Simulation summary

We ran WC on a sheet of NbMoS$_{4}$ and found that its density of electronic states g(E) within roughly 0.2 eV on either side of the Fermi level is 0.485 states/eV per atom. We ran rSCAN on GeSi$_{2}$ (space group P-3m1, no. 164) and found that its computed E$_{g}$ (direct) is 1.321 eV. When K5SnAs3 (space group P21/c) (-0.5% biaxial strain in the (001) plane) is calculated with mBJ (remark: doubtful), the direction-averaged hole mass m$_{h}$ (harmonic mean) is 1.078 m₀. We ran RPBE on Mn$_{2}$AuZn (space group P4/mmm, no. 123) and found that its net magnetic moment μ is 0.00 μB/atom. When PbMgSe2 (space group P3m1) (at 2 GPa) is calculated with LAK, the direction-averaged hole mass m$_{h}$ (harmonic mean) is 0.573 m₀. In experiments on CdS (P63mc), the Poisson's ratio is 0.364 (isotropic average of measured elastic constants), the longitudinal speed of sound is 4.5 km/s (single crystal, 300 K, piezoelectrically active mode), the transverse speed of sound is 1.76 km/s and the Debye temperature is 215 K (from elastic constants, low-temperature limit, T = 0). When hawleyite (CdS) is calculated with GGA-PBEsol, the isotropic Poisson ratio (VRH) is 0.364, the speed of sound (longitudinal, polycrystalline) is 4.177 km s⁻¹, the polycrystalline shear wave velocity is 1.930 km s⁻¹ and the Debye temperature from elastic wave velocities is 222.2 K. We ran GGA-PBE on MoCr$_{2}$Si$_{6}$ (space group C222, no. 21) (biaxial ε$_{∥}$ = +1%, (001) plane) and found that its lattice constant a is 4.550 angstrom, its lattice parameter b is 7.832 angstrom, its lattice parameter c is 6.406 angstrom, its mass per unit volume is 5.360 g/cm^3, its mean nearest-neighbor separation is 2.479 angstrom and its shortest Mo nearest-neighbour distance is 2.552 angstrom. We ran GGA-PBEsol on Hf$_{2}$ZrTiO$_{8}$ (space group C222, no. 21) and found that its formation energy per atom is -3.40 eV/atom. When CdHgS$_{2}$ (space group Cm, no. 8) (uniaxial strain ε = -1% along [100]) is calculated with GLLB-SC, the direction-averaged hole mass m$_{h}$ (harmonic mean) is 0.273 m₀. When a sheet of SnBrI is calculated with MACE-MPA-0 (machine-learned potential) (remark: without LO-TO splitting), the highest Γ-point phonon frequency is 144 cm⁻¹. When Rb6ClBr5 (space group C2/m) (+0.5% biaxial strain in the (100) plane) is calculated with MACE-MPA-0 (machine-learned potential), the atomic volume is 36.2 Å^3/atom. We ran PET-OMAD-S+D3(BJ) (machine-learned potential) on Al$_{2}$SeS (space group P-6m2, no. 187) and found that its atomic volume is 21.9 Å^3/atom. When ScIn2GaN4 (space group Cm) (at 5 GPa) is calculated with PET-OMAD-S (machine-learned potential), the atomic volume is 13.6 Å^3/atom. Experiment gives RuSi (P213) a band gap of 0.26 eV (electrical transport). We ran GGA-PBE on FeSi-type RuSi and found that its computed E$_{g}$ (direct) is 0.325 eV. We ran RPBE on HfZrZn6 (space group I4mm) (on the lattice of HfZrAl6) and found that its density of electronic states g(E) within roughly 0.2 eV on either side of the Fermi level is 0.715 states/eV per atom. In experiments on Ga4As3P (alloy, F-43m), the band gap is 1.72 eV (film, photoluminescence). We ran GW (G0W0@PBE) on Ga$_{4}$As$_{3}$P (space group Cm, no. 8) (biaxial ε$_{∥}$ = -3%, (001) plane) and found that its computed E$_{g}$ (direct) is 1.416 eV. We ran GGA-PBEsol on SiGe (space group Cm, no. 8) (uniaxial strain ε = -3% along [100]) and found that its lattice constant a is 10.61 angstrom, its lattice parameter b is 3.943 angstrom, its lattice parameter c is 13.04 angstrom, its mass per unit volume is 3.681 g/cm^3, its mean nearest-neighbor separation is 2.359 angstrom and its shortest Ge nearest-neighbour distance is 2.333 angstrom. When KBiZr$_{2}$O$_{6}$ (space group P4/mmm, no. 123) is calculated with HSE06@PBE, the computed bandgap is 3.42 eV. We ran r²SCAN on YSc$_{3}$InN$_{5}$ (space group Imm2, no. 44) and found that its atomic volume is 12.4 Å^3/atom. We ran WC on BiMn$_{2}$VO$_{7}$ (space group Cm, no. 8) (biaxial ε$_{∥}$ = +2%, (001) plane) (remark: doubtful) and found that its direction-averaged hole mass m$_{h}$ (harmonic mean) is 1.404 m₀. We ran HSE06@PBE on Cs$_{2}$AgYCl$_{6}$ (space group Fm-3m, no. 225) and found that its computed E$_{g}$ (direct) is 5.962 eV. We ran GFN1-xTB (tight binding) on a sheet of PtSe$_{2}$ (biaxial strain ε$_{∥}$ = +0.75%) and found that its lowest ω$_{opt}$(Γ) (< 0 if imaginary) is 145.5 cm⁻¹. We ran rev-vdW-DF2 on AgInTe$_{2}$ (space group R3m, no. 160) and found that its density of electronic states g(E) within roughly 0.2 eV on either side of the Fermi level is 0.507 states/eV per atom and its mean Fermi speed is 5.893 10⁵ m/s. We ran r²SCAN on GaAl$_{5}$P$_{3}$As$_{3}$ (space group P3m1, no. 156) and found that its atomic volume is 21.6 Å^3/atom.